SevenNet-l3i5+D3(BJ) (machine-learned potential) gives strontium hafnium titanium oxide (Sr2HfTiO6) in No. 25 (+2% strain applied along the [010] axis) a strain-induced change in total energy of 4.166 meV/atom and a uniaxial stress σ (positive in tension) of 5.046 GPa. revPBE gives the Mn-Fe-Au-Al compound MnFeAuAl in No. 216 (constrained to the MnFeNiAl lattice) a calculated Eg of 0.00 eV. DFT-LDA gives CaTiO3 in P4mm (remark: doubtful) a harmonic mean of the directional hole effective masses of 1.484 m0. PET-OMat-S (machine-learned potential) gives the Li-Au-Sn compound Li2AuSn in No. 216 a frequency of the lowest Γ-point optical mode (negative values denote imaginary frequencies) of 108.6 cm-1. DFT (PBE) predicts that tin nitride (Sn3N4) in No. 220 (remark: doubtful) has a harmonic mean of the directional hole effective masses of 2.110 m0. RPBE gives a free-standing 2D crystal of ruthenium nickel chloride (RuNiCl6) an ionization potential of 6.18 eV. r2SCAN meta-GGA predicts that WReO6 in Cmmm has a density of 6.514 g/cm^3, a nearest-neighbor distance averaged over all atoms of 1.887 angstrom, a lattice parameter a of 7.367 angstrom, a b lattice parameter of 12.77 angstrom, a lattice constant c of 7.578 angstrom and a ⟨dNN⟩ (Re site, 6-fold coordination) of 1.885 angstrom. DFT (PBE) gives Ti in No. 229 a net magnetic moment μ of 0.00 Bohr magnetons per atom. r²SCAN+D4 gives willemite-II Si3N4 in No. 220 (+3.38% [001]/[110] shear strain) a strain-induced change in total energy of 7.952 meV/atom and a shear component of the stress tensor of 7.925 GPa. r2SCAN meta-GGA predicts that hcp Co ((0001) plane strained biaxially by +1.2%) has a net magnetic moment μ of 1.72 Bohr magnetons per atom. In the lab, unstrained Co (P63/mmc) shows a saturation moment per atom of 1.72 μB (bulk). DFT (PBEsol) gives gallium scandium nitride (GaScN2) in No. 123 a volume of 10.4 Å^3/atom. GFN1-xTB (tight binding) predicts that indium gallium phosphide (InGaP2) in No. 156 has a compression modulus of 71 GPa. HSE03 predicts that titanium chromium nitride (Ti4Cr3N7) in No. 12 (constrained to the Zr4Cr3N7 lattice) (remark: doubtful) has a largest local magnetic moment (spin contribution) of 3.086 μB. rev-vdW-DF2 gives Hg7S2Se5 in No. 160 a calculated Eg of 0.00 eV. r2SCAN meta-GGA predicts that rutile NiF2 ((001) plane strained biaxially by -0.8%) has a lattice parameter a of 4.607 angstrom, a lattice constant c of 3.084 angstrom, a density of 4.905 g/cm^3, a nearest-neighbor distance averaged over all atoms of 1.976 angstrom, a shortest Ni–neighbor distance in the first coordination shell of 1.976 angstrom and a maximum first-shell Ni–neighbour separation r_max of 2.005 angstrom. In the lab, unstrained NiF2 (P42/mnm) shows a density of 4.814 g/cm³ (298 K, X-ray lattice constants). In the lab, unstrained NiF2 (rutile, P42/mnm) shows a = 4.65, c = 3.08 Å. DFT (PBE) gives AlB2-type ZrB2 ((0001) plane strained biaxially by -1.2%) a calculated Eg of 0.00 eV. DFT (PBEsol) predicts that tungsten molybdenum silicide (W2MoSi6) in No. 12 (-1.5% strain applied along the [100] axis) has a near-Fermi-level density of states (DOS, window half-width ≈ 0.2 eV) of 0.081 states/eV per atom, a strain-induced change in total energy of 4.941 meV/atom and a uniaxial stress σ (positive in tension) of -7.894 GPa. PBE+U gives sodium vanadium chromium oxide (NaVCr3O8) in No. 8 a net magnetic moment μ of 0.61 Bohr magnetons per atom. SevenNet-0 (machine-learned potential) gives β-AlNi (constrained to the RuAl lattice) a compression modulus of 88 GPa. In experiments on unstrained AlNi (Pm-3m), the bulk modulus is 158 GPa. r²SCAN+rVV10 gives Sc2Ge2Se2S3 in No. 156 ((0001) plane strained biaxially by +1%, remaining dimensions unchanged) a strain-induced change in total energy of 1.926 meV/atom and an avg. in-plane stress (+ = tension) of 1.390 GPa. r2SCAN meta-GGA gives TiSiO4 in No. 113 a calculated lowest direct bandgap of 2.017 eV. PBEsol0 predicts that scandium copper sulfide (ScCuS2) in No. 156 has a calculated Eg of 2.45 eV. Experiment gives it a band gap of 1.8 eV (optical absorption). WC predicts that MnFeCo2 in P4mm (-0.5% uniaxial strain along [100]) (remark: doubtful) has a net magnetic moment μ of 0.75 Bohr magnetons per atom. B3LYP predicts that 1T-HfS2 in P-3m1 has a calculated Eg of 2.21 eV. In the lab, it shows a band gap of 2.06 eV (an indirect gap, at 20 K, by optical transmittance and thermoreflectance, on a single crystal).